First-principles data

Formula	Space group	System	Theory	Result	experimental value
Cs2LaNaP2	Ibam	start: r²SCAN	GW (G0W0 from r²SCAN)	calculated bandgap energy 2.28 eV	-
iron vanadate	Cc	-	HSE06	magnetic moment 0.00 Bohr magnetons per atom	-
h-lithium borohydride	-	-	r²SCAN	calculated bandgap energy 7.31 eV	-
C40 tantalum disilicide	-	-	r²SCAN	average volume per atom 14.4 Å3/atom	volume 14.47 Å³/atom (diffraction)